HSE06@PBE predicts that ordered Mg0.25Zn0.75O [#38] has a computed band gap of 3.0 eV. When Mg0.25Zn0.75O (alloy, wurtzite, P63mc) is measured, the band gap is 3.8 eV (film, 300 K, optical absorption).
PET-OMat-S (machine-learned potential) predicts that a neutral Mg vacancy in Mg2Si [Fm-3m] (24-atom cell, Mg-rich) has a defect formation enthalpy ΔH_f of 1.7 eV.
PBEsol predicts that Pb substituting for In in InGa2N3 [P63mc] (1 in 6) has a unit-cell edge length a of 3.297 Å, a lattice parameter c of 16.35 Å, an average of the 4 shortest interatomic distances from the doping site of 2.200 Å and a volumetric strain based on volume per atom of 1.254 %.
PBEsol predicts that the (11-20) surface of InAlCTe [R3m] (3.6 Å film) has a surface energy of 0.5 J/m².
PBE predicts that a neutral vacancy (Va_{Si}) in BC8 silicon (32-atom cell, from the pure elements) (remark: doubtful: it includes the strain energy of another functional's geometry) has a defect formation enthalpy ΔH_f of 1.8 eV. Measurements on Si (Fd-3m) find a vacancy formation energy of 3.6 eV (error 0.2 eV).
r²SCAN gives cesium hexafluoroplatinate(IV) (Cs2PtF6) [#225] a static k value of 5.
PBE gives a (111)-oriented fluorite-type AuGa2 surface (10.7 Å film) a workfunction of 4.2 eV.
LDA predicts that a (001)-oriented HfPdSi surface [#62] (15.0 Å film) has a workfunction of 3.8 eV.